DFT results

Q: What does DFT (r2SCAN) give for the (210) surface of Ba2BiInO6 [Fm-3m]?
A: The surface energy is 1.2 J/m².

Experiment gives BP (F-43m) a formation enthalpy of -115 kJ/mol (give or take 0.024, from β-rhombohedral boron and white phosphorus, at 298 K, by fluorine combustion calorimetry) and a cohesive energy of 5.14 eV per atom (with the zero-point energy taken out).
Q: What does the RPA on formation and cohesion (on r2SCAN's orbitals) give for zinc blende boron phosphide [F-43m, #216]?
A: The formation energy by the RPA is -0.52 eV per atom and the cohesive energy by the RPA is 4.98 eV per atom.

Task: estimate the DFT (r2SCAN) result for Ta4Nb2Fe7H3 [R32].
Answer: net magnetic moment 0.0 μB per atom

Q: What does r2SCAN+rVV10 give for PtSnO [P-1]?
A: The volume is 15 Å³ per atom.

Q: What does DFT (r2SCAN) give for HoMnB4 [Pbam, #55] (remark: 4f moments left out)?
A: The largest atomic moment is 2.01 μB, the magnetisation is 0.00 T, the size of the spin polarisation at Fermi level is 0.00 % and the lead of parallel spins over the best other order is -17 meV per magnetic atom.

Q: What does hybrid DFT (HSE06) give for CsBiMn4Te3 [Amm2]?
A: The theoretical least direct gap is 1.72 eV and the theoretical band gap with spin-orbit coupling is 1.62 eV.

Q: What does DFT (r2SCAN) give for sodium fluoride [P6_3/mmc, #194]?
A: The net magnetic moment is 0.0 μB per atom.

Q: What does hybrid DFT (HSE06) give for Mg4(BH4)(BO3)2F [C2]?
A: The theoretical band gap is 6.6 eV.

Experimentally, BeAl2O4 (chrysoberyl, Pnma) has a band gap of 9.0 eV (single crystal).
Task: estimate the hybrid DFT (HSE06) result for BeAl2O4 [Fd-3m].
Answer: theoretical least direct gap 8.64 eV

Task: estimate the r2SCAN+U+rVV10 result for TiW2O7 [Pbam, #55].
Answer: density 7.35 g/cm³, energy above competing phases 130 meV/atom and states at Fermi level 0.05 per eV per atom

Task: estimate the r2SCAN+rVV10 result for BeB12N2 [R-3m, #166].
Answer: bulk modulus 250 GPa

Q: What does DFT (r2SCAN) give for Cu2MoO4F2 [Pbcn, #60]?
A: The net magnetic moment is 0.0 μB per atom.

Task: estimate the hybrid DFT (HSE06) result for Ca2SBr2 [Pnma, #62].
Answer: theoretical least direct gap 3.65 eV

Q: What does DFT (r2SCAN) give for Sc6MnNi [Pmc21]?
A: The formation energy is -0.1 eV per atom.

Q: What does DFT (r2SCAN) give for AgTaS3 [Pnma, #62]?
A: The net magnetic moment is 0.0 μB per atom.

Q: What does DFT (PBEsol) give for LaFeZn2Ga4 [P-4m2, #115]?
A: The net magnetic moment is 0.0 μB per atom.